HSE06 hybrid DFT gives the (001) face of calcium nickel silicide (CaNi4Si6) (space group #121) (8.4 Å thin film) (remark: doubtful) an electronic density of states near the Fermi level (within about 0.2 eV) of 0.242 states/eV per atom.
MACE-MPA-0 (machine-learned potential) gives PtAuAg2 intermetallic (space group #166) a mean atomic volume of 17.1 Å³ per atom.
LAK gives the (001) surface of MgS2 (space group Pa-3) (6.1 Å film) a calculated smallest valence-to-conduction band gap at the same k-point of 3.285 eV.
r2SCAN meta-GGA gives the (10-10) face of AgCuNiSn intermetallic (space group #166) (6.3 Å thin film) an electronic density of states near the Fermi level (within about 0.2 eV) of 0.508 states/eV per atom.
PET-OMat-S (machine-learned potential) predicts that MnPd3Pt2 intermetallic (space group #5) (remark: not the ground state) has a transverse acoustic velocity vT in polycrystalline form of 1.974 km s⁻¹ and a θD from the mean sound velocity of 265.5 K.
HSE06 hybrid DFT gives a (001) film of Ni2PtF8 (about 8 Å thick (on the ordered crystal's own axes)) (remark: not the ground state) a CBM depth below vacuum of 5.18 eV.
r2SCAN+rVV10 gives Se_Pb⁰ (next to 2 S and 4 Te) in Pb5SSe2Te2 (space group #71) (supercell size: 30 atoms, reference: pure elements) (remark: doubtful: it includes the strain energy of another functional's geometry) an E_form of 1.84 eV.
r2SCAN meta-GGA predicts that cobalt gallium germanide (CoGaGe) (space group #62) has a formation enthalpy of -0.08 eV per atom.
r2SCAN meta-GGA predicts that the (10-11) face of barium silicide (BaSi2) (space group #191) (11.6 Å thin film) (remark: doubtful: the reference from which the result counts may be unsound) has a surface energy γ of 0.39 J/m2.
DFT (PBEsol) gives Li substituting for Mg (4-fold site) in Mg6YAg4 (space group P-6m2) (1 in 18) an electronic density of states near the Fermi level (within about 0.4 eV) of 0.431 states/eV per atom.
WC gives As substituting for O in Ba2ZrSnO6 (space group Fm-3m) (1 in 24) a calculated largest gap near EF of 2.082 eV and a calculated electronic gap between occupied and empty levels of 0.000 eV. As measured, undoped BaZr0.5Sn0.5O3 (alloy, Pm-3m) has a band gap of 4.2 eV (UV-vis diffuse reflectance at room temperature).
DFT-LDA gives the (010) surface of CaPdGe (space group P21/c) (8.6 Å film) a work function φ of 3.32 eV.
HISS predicts that the (0001) face of TaRh3 intermetallic (space group #194) (8.8 Å thin film) has a work function φ of 4.59 eV.
DFT (PBEsol) predicts that Ga4AlN3P2 (space group C2) has a formation enthalpy of -0.46 eV per atom.
HSE06 hybrid DFT gives V_I⁰ (site 1 of 2) in a sheet of zirconium iodide (ZrI2) (36-atom supercell) a CBM depth below vacuum of 3.50 eV.
DFT (PBEsol) gives the (110) face of FeGaAl intermetallic (space group #107) (10.7 Å thin film) (remark: doubtful) a surface energy γ of 1.65 J/m2.
OFR2 predicts that the (10-10) face of ScTi2Zn6 intermetallic (space group #191) (12.7 Å thin film) has an electronic density of states near the Fermi level (within about 0.2 eV) of 0.993 states/eV per atom.
DFT (PBEsol) gives Sb substituting for Pb in PbHgSSe (space group P3m1) (25% Sb) a calculated largest gap near EF of 0.526 eV and a calculated electronic gap between occupied and empty levels of 0.000 eV.
optPBE-vdW gives rubidium zinc phosphide (RbZnP) (space group #194) an electron band mass of 0.12 m0.
r2SCAN+rVV10 predicts that Bi_Se (next to 4 Zn) in HgZn3Se2Te2 (space group #156) (substituted fraction x = 1/8) (remark: doubtful: the moment doesn't fit the electron count, so bands are partly filled on this k-mesh) has a net magnetic moment of the simulation cell (spin only) of 0.556 Bohr magnetons and a largest local spin magnetic moment μ_spin of 0.082 Bohr magnetons.
PET-MAD-S 1.6+D3(BJ) (machine-learned potential) gives the (100) face of In2Ga2BAs5 (space group #119) (4.0 Å thin film) a surface energy γ of 0.60 J/m2.
r2SCAN meta-GGA predicts that rubidium magnesium bismuth arsenide (Rb2Mg2BiAs) (space group #74) has a directional harmonic mean hole mass ⟨1/mh*⟩⁻¹ of 0.543 m0 and an enthalpy of mixing ΔH_mix from the P4/nmm end members RbMgAs and RbMgBi of 17.62 meV per atom.
r2SCAN meta-GGA gives the (001) face of Ca2LaSbO6 (space group #14) (12.3 Å thin film) (remark: doubtful: the cells may differ in a second way, such as a distortion that only some of them made, so their differences needn't come from the stated change) a surface energy γ of 1.45 J/m2.
HSE06 hybrid DFT predicts that a 2D slab of CrPO5 (space group #85) (1L) has a calculated band gap of 3.76 eV.
DFT (PBEsol) gives the (100) face of calcium palladium platinum germanide (CaPdPtGe2) (space group #129) (4.3 Å thin film) a surface energy γ of 1.05 J/m2.
HSE06 hybrid DFT gives Zn_Mg (next to 3 Mg, 1 Pd and 3 Rh) in Mg6Rh2Pd intermetallic (space group #164) (substituted fraction x = 1/24) an electronic density of states near the Fermi level (within about 0.4 eV) of 0.253 states/eV per atom.
r2SCAN meta-GGA predicts that Sb_Ge⁰ in GaGeSb (space group #164) (24-atom supercell) has an electronic density of states near the Fermi level (within about 0.4 eV) of 0.161 states/eV per atom.
HSE06 hybrid DFT gives YIn2GaAl3N7 (space group Cm) a mean bond length at the In site for 4-fold coordination of 2.144 Å and a mean bond length at the Y site for 4-fold coordination of 2.211 Å.
r2SCAN meta-GGA predicts that the (11-20) face of RuRh3Co2 intermetallic (space group #156) (7.9 Å thin film) has a magnetic moment per atom of 0.89 Bohr magnetons per atom.
HSE06 hybrid DFT predicts that Cl_P in lanthanum rhodium phosphide (LaRhP) (space group #109) (substituted fraction x = 1/10) (remark: doubtful: it includes the strain energy of another functional's geometry) has a substitution energy E_sub of 0.76 eV.
HSE06 hybrid DFT predicts that the (110) face of barium zinc germanide (Ba3Zn4Ge2) (space group #12) (8.2 Å thin film) has a calculated band gap of 0.00 eV.
PBEsol+DMFT predicts that yttrium iron germanide (YFeGe) (space group #139) has a largest persistent d-electron local moment in the paramagnet of 0.443 Bohr magnetons, a maximum short-time (τ = 0) d-shell moment of 1.793 Bohr magnetons and a quasiparticle mass renormalization of 1.566.